1. ilmenite NiTiO3 (R-3): optB88-vdW (remark: without LO-TO splitting) highest zone-center phonon frequency 655 cm⁻¹ [experiment: highest zone-centre phonon = 705 cm⁻¹ (powder, Raman spectroscopy)]
2. ZB InP: RPBE (remark: without LO-TO splitting) highest zone-center phonon frequency 276 cm⁻¹ [experiment: highest zone-centre phonon = 308.2 cm⁻¹ (zincblende, 4.2 K, quoted from earlier work)]
3. wurtzite ZnO (P6_3mc): MS2 (remark: without LO-TO splitting) highest zone-center phonon frequency 546 cm⁻¹ [experiment: highest zone-centre phonon = 551.7 cm⁻¹ (single crystal, 10 K, inelastic neutron scattering)]
4. cubic InAs (F-43m): rVV10 (remark: without LO-TO splitting) highest zone-center phonon frequency 198 cm⁻¹ [experiment: highest zone-centre phonon = 217 cm⁻¹ (at room temperature, by Raman scattering)]
5. LaVO4 (P21/c): optB86b-vdW (remark: without LO-TO splitting) highest zone-center phonon frequency 876 cm⁻¹ [experiment: highest zone-centre phonon = 881 cm⁻¹ (monazite, infrared)]
6. Ag2WO4 (Pnn2): rVV10 (remark: without LO-TO splitting) highest zone-center phonon frequency 841 cm⁻¹ [experiment: Ag2WO4 (Fd-3m): highest zone-centre phonon = 912 cm⁻¹ (powder, micro-Raman)]
7. zinc-blende CuCl (F-43m): AM05 (remark: without LO-TO splitting) highest zone-center phonon frequency 154 cm⁻¹ [experiment: highest zone-centre phonon = 173 cm⁻¹ (single crystal, 80 K, Raman)]
8. osbornite (TiN): PET-OMAD, harmonic, on a structure that the potential relaxed and DFT didn't (remark: without LO-TO splitting) highest zone-center phonon frequency 534 cm⁻¹
9. KYbW2O8 (C2/c): PBE (remark: without LO-TO splitting) highest zone-center phonon frequency 899 cm⁻¹
10. monteponite (CdO): HSEsol (remark: without LO-TO splitting) highest zone-center phonon frequency 267 cm⁻¹ [experiment: highest zone-centre phonon = 262 cm⁻¹ (rocksalt, infrared measurements)]
11. γ-CuBr (F-43m): PBE+D3 (remark: without LO-TO splitting) highest zone-center phonon frequency 140 cm⁻¹ [experiment: highest zone-centre phonon = 135 cm⁻¹ (77 K, inelastic neutron scattering)]
12. rock-salt BaSe: r2SCAN0 (remark: without LO-TO splitting) highest zone-center phonon frequency 109 cm⁻¹ [experiment: highest zone-centre phonon = 100 cm⁻¹ (infrared reflection TO mode)]
13. NaCl-type NaI: B3LYP (remark: without LO-TO splitting) highest zone-center phonon frequency 91 cm⁻¹ [experiment: NaI (Fm-3m): highest zone-centre phonon = 115 cm⁻¹ (film, far-infrared transmission)]
14. LiF (Fm-3m): r2SCAN0 (remark: without LO-TO splitting) highest zone-center phonon frequency 328 cm⁻¹ [experiment: highest zone-centre phonon = 305.2 cm⁻¹]
15. T′-phase Nd2CuO4: rVV10 (remark: without LO-TO splitting) highest zone-center phonon frequency 493 cm⁻¹ [experiment: highest zone-centre phonon = 511 cm⁻¹ (tetragonal T' structure, single crystal, infrared reflectivity)]
16. CrBr3 (R-3): BLYP (remark: it relaxed far from the starting structure; without LO-TO splitting) highest zone-center phonon frequency 276 cm⁻¹ [experiment: highest zone-centre phonon = 278 cm⁻¹ (rhombohedral BiI3 type, single crystal, Raman spectroscopy)]
17. anosovite-type Ta3N5: AM05 (remark: without LO-TO splitting) highest zone-center phonon frequency 884 cm⁻¹ [experiment: Ta3N5 (orthorhombic Ta3N5, Cmcm): highest zone-centre phonon = 910 cm⁻¹ (film, 300 K, Raman spectroscopy)]
18. cubic BAs (F-43m): PBE+D3 (remark: without LO-TO splitting) highest zone-center phonon frequency 698 cm⁻¹ [experiment: highest zone-centre phonon = 697.7 cm⁻¹ (zinc blende, single crystal, Raman spectroscopy)]
19. rock-salt KCl: AM05 (remark: without LO-TO splitting) highest zone-center phonon frequency 123 cm⁻¹ [experiment: highest zone-centre phonon = 145.4 cm⁻¹]
20. delafossite LaCuO2 (R-3m): PBE (remark: without LO-TO splitting) highest zone-center phonon frequency 621 cm⁻¹ [experiment: highest zone-centre phonon = 652 cm⁻¹ (3-layer polytype, powder, Raman)]
21. zinc-blende CuI: revTPSS (remark: without LO-TO splitting) highest zone-center phonon frequency 130 cm⁻¹ [experiment: highest zone-centre phonon = 133 cm⁻¹ (single crystal, 80 K, Raman)]
22. NaCl-type AgF: SCAN (remark: without LO-TO splitting) highest zone-center phonon frequency 192 cm⁻¹ [experiment: zone-centre TO phonon = 5.1 THz (NaCl structure)]
23. Ruddlesden-Popper Sr2TiO4 (I4/mmm): MS2 (remark: without LO-TO splitting) highest zone-center phonon frequency 566 cm⁻¹ [experiment: highest zone-centre phonon = 578 cm⁻¹ (powder, Raman)]
24. SbSeI (Pnma): PBEsol (remark: without LO-TO splitting) highest zone-center phonon frequency 207 cm⁻¹ [experiment: SbSeI (Pnma): highest zone-centre phonon = 207 cm⁻¹ (film, Raman)]
25. 2H-WSe2: LDA (remark: without LO-TO splitting) highest zone-center phonon frequency 310 cm⁻¹ [experiment: highest zone-centre phonon = 310 cm⁻¹ (resonant Raman scattering)]
26. scheelite-type PbMoO4: LDA (remark: without LO-TO splitting) highest zone-center phonon frequency 876 cm⁻¹ [experiment: highest zone-centre phonon = 866 cm⁻¹ (powder, Raman)]
27. perovskite RbCoF3: r2SCANh (remark: without LO-TO splitting) highest zone-center phonon frequency 391 cm⁻¹ [experiment: highest zone-centre phonon = 372.6 cm⁻¹ (infrared reflectivity fit)]
28. stibnite Sb2S3: PBE+D3 (remark: without LO-TO splitting) highest zone-center phonon frequency 325 cm⁻¹
29. perovskite KCoF3: r2SCAN+rVV10 (remark: without LO-TO splitting) highest zone-center phonon frequency 456 cm⁻¹ [experiment: highest zone-centre phonon = 423 cm⁻¹ (at room temperature, by infrared reflectivity, on a single crystal)]
30. geikielite (MgTiO3) (R-3): RPBE (remark: without LO-TO splitting) highest zone-center phonon frequency 678 cm⁻¹ [experiment: highest zone-centre phonon = 714 cm⁻¹ (powder, 293 K, Raman spectroscopy)]
31. HgCr2S4 (Fd-3m): LDA (remark: without LO-TO splitting) highest zone-center phonon frequency 391 cm⁻¹
32. cubic BP: PET-OMat, harmonic, on a structure that the potential relaxed and DFT didn't (remark: without LO-TO splitting) highest zone-center phonon frequency 799 cm⁻¹ [experiment: highest zone-centre phonon = 794 cm⁻¹ (zinc blende, 300 K, Raman scattering)]